DFT results

Crystal	Symmetry	Theory	Remark	Result	expt.
LaMg4	I4/m	r²SCAN	-	V_zz(La) -2.43 ×10²¹ V/m²; La quadrupolar asymmetry parameter η_Q 0.00; magnitude of C_Q(La) 12.1 MHz; max. NQR freq. (La) 2.60 MHz; V_zz(Mg) 0.33 ×10²¹ V/m²; Mg quadrupolar asymmetry parameter η_Q 0.59	-
CeHo3S6 (cerium holmium sulfide)	P2_1/m, #11	r2SCAN shifted to the HSE06 gap	4f levels left out	computed excess of the optical onset over the energy gap 0.07 eV; direct absorption edge (α = 10 μm⁻¹) 4.00 eV; α at 589 nm (direct transitions only) 0.91 per μm; theoretical maximum power conversion efficiency of a 0.5 μm thick solar cell from direct absorption 15.9 %	-
BaSr2Sn3O9 (barium strontium tin oxide)	C2, #5	r²SCAN	-	E_hull 11 meV atom⁻¹; crystal binding energy relative to isolated atoms 5.20 eV atom⁻¹; D_calc 6.63 g/cm^3; energy of formation including the spin-orbit interaction -2.459 eV atom⁻¹	-
ordered CaMg0.5Zn2.5	Cmcm, #63	r²SCAN	-	Im ε_inter at ħω = 0.5 eV 125; Im ε_inter at ħω = 0.75 eV 71; Im ε_inter at ħω = 1 eV 43; Im ε_inter at ħω = 1.25 eV 28; Im ε_inter at ħω = 1.5 eV 19; Im ε_inter at ħω = 2 eV 10	-
Ti2Mn4Al3C3 (titanium manganese aluminum carbide)	C2/c, #15	r²SCAN	-	volume per atom 11.9 Å3/atom	-
Ce5ThN6 (cerium thorium nitride)	C2/m, #12	r²SCAN	-	computed band gap in the presence of spin-orbit coupling 0.00 eV	-
Ni3RuSi2 (nickel ruthenium silicide)	Pmc2_1, #26	HSE06	-	computed VBM–CBM gap 0.00 eV	-
In(IO3)2(OH)·H2O	P-1, #2	r2SCAN+rVV10	-	volume per atom 12.5 Å3/atom	volume = 13.04 Å³/atom (293 K, diffraction)
Au2SnTe3 (gold tin telluride)	Imm2, #44	r2SCAN+rVV10	-	absorptive part ε_2 of the interband dielectric function averaged from 800 to 2500 nm 14	-
TiO (titanium oxide)	P-62m, #189	HSE06	-	magnitude of the largest Ti magnetic moment within atomic spheres 0.30 μ_B	-
Sc2W4Al3C3 (scandium tungsten aluminum carbide)	C2/c, #15	r²SCAN	-	2p-projected electron count per C site in the occupied bands 3.2; band center ε_2p − E_F of occupied C states -5.19 eV	-
Mn3Ir intermetallic	Cmcm, #63	r²SCAN	-	C44 53.5 GPa; C55 69.1 GPa; C66 78.9 GPa	-
VW4Cr5 intermetallic	P4/mmm, #123	r²SCAN	-	nearest-neighbour bond length d(V–Cr) 2.57 Å; nearest-neighbour bond length d(W–Cr) 2.60 Å	-
YPdZn2	Cmcm	r²SCAN	-	volume per atom 18.1 Å3/atom	-
RhIr3 intermetallic	I4/mmm, #139	HSE06	-	computed VBM–CBM gap 0.00 eV	-
Mg2CrPd8 intermetallic	C2/m, #12	r²SCAN	-	(ρλ)_max (worst transport axis) 22.5 ×10⁻¹⁶ Ω m²	-